Calculated properties

Task: estimate the HSE result for KAuSe$_2$ (space group P4/mbm).
Answer: calculated band gap 1.59 eV

Task: estimate the r²SCAN+rVV10 result for BiAuBr$_6$ (space group P$\bar{1}$).
Answer: mean atomic volume 30.9 Å3/atom

Q: What does r²SCAN give for NaLiBa2H6 (space group P4mm)?
A: The heat of formation is -0.48 eV atom⁻¹.

Q: What does r²SCAN give for Rb$_2$CrHfO$_4$ (space group P2/m)?
A: The heat of formation is -2.40 eV atom⁻¹.

Q: What does HSE give for Cu2BeSiSe4 (space group I-4)?
A: The calculated minimum direct band gap is 2.37 eV.

Task: estimate the r²SCAN result for NaGeIO$_6$ (space group P312).
Answer: ρ$_{calc}$ 4.72 g/cm3 and E$_{coh}$ 3.71 eV atom⁻¹

Q: What does r²SCAN+U give for CsBiFe$_2$O$_5$ (space group P2/c)?
A: The heat of formation is -1.64 eV atom⁻¹.

Task: estimate the r²SCAN+U result for NaVW$_2$O$_8$ (space group P2/c).
Answer: mean atomic volume 11.7 Å3/atom

Task: estimate the r²SCAN+U result for CrWO$_3$F$_3$ (space group R3).
Answer: magnetic moment 0.00 μB/atom

Task: estimate the r²SCAN+rVV10 result for CsCl-type rubidium iodide (space group Pm$\bar{3}$m).
Answer: magnetic moment 0.00 μB/atom

Q: What does r²SCAN give for Co$_2$Ni$_2$B (space group Ibam)?
A: The ρ$_{calc}$ is 8.50 g/cm3, the energy above the convex hull of competing phases is 140 meV per atom, the E$_{coh}$ is 5.02 eV atom⁻¹ and the electronic density of states at the Fermi level N(E$_F$) is 0.64 per eV per atom.

Q: What does r²SCAN give for YBeB$_3$ (space group P4/mbm)?
A: The magnetic moment is 0.00 μB/atom.

Task: estimate the r²SCAN+U result for monoclinic DyNiO$_3$.
Answer: degree of spin polarisation of a current flowing in the best direction 0.0 %, maximum altermagnetic splitting ΔE$_{max}$ 0.00 eV, mean altermagnetic spin-splitting energy ⟨ΔE⟩ 0.000 eV and energy by which the lowest altermagnetic ordering is favored over its best non-AM competitor -38.1 meV per magnetic atom

Q: What does r²SCAN give for UNi$_2$ (space group P6/mmm)?
A: The calculated band gap is 0.00 eV.
In the lab, UNi2 (hexagonal Laves, P63/mmc) shows a band gap of 0 eV (a metal, no gap).

Task: estimate the GGA-PBE result for Mg$_3$Ti$_2$B$_{10}$ (space group Cmmm).
Answer: elastic shear modulus 175 GPa and E-modulus 399 GPa

Q: What does r²SCAN+U give for Na2MgNiF6 (space group Pc)?
A: The heat of formation is -3.05 eV atom⁻¹.

Task: estimate the GGA-PBE result for baddeleyite-type titanium dioxide (space group P2$_1$/c).
Answer: calculated minimum direct band gap 2.40 eV
In the lab, TiO2 (anatase, I41/amd) shows a smallest direct gap of 3.98 eV (experiment quoted from earlier work).

Task: estimate the GGA-PBE result for Ta3WOs4B2 (space group P4/mbm).
Answer: heat of formation -0.33 eV atom⁻¹

Task: estimate the GGA-PBE result for YMoB$_3$ (space group Cmcm).
Answer: ρ$_{calc}$ 6.44 g/cm3, energy above the convex hull of competing phases 171 meV per atom, E$_{coh}$ 6.30 eV atom⁻¹ and electronic density of states at the Fermi level N(E$_F$) 0.26 per eV per atom

Q: What does r²SCAN give for Cs$_5$Fe$_2$P$_4$ (space group C2)?
A: The heat of formation is -0.39 eV atom⁻¹.

Q: What does r²SCAN+U give for Sc$_2$V$_5$O$_8$ (space group C222)?
A: The mean atomic volume is 10.7 Å3/atom.

Q: What does GGA-PBE give for Ca$_2$YSbO$_6$ (space group P2$_1$/c)?
A: The mean atomic volume is 13.4 Å3/atom.

Task: estimate the HSE result for ThNF (space group Pmmn).
Answer: magnetic moment 0.00 μB/atom

Task: estimate the r²SCAN+rVV10 result for CaPdCl$_6$ (space group R$\bar{3}$).
Answer: calculated minimum direct band gap 1.43 eV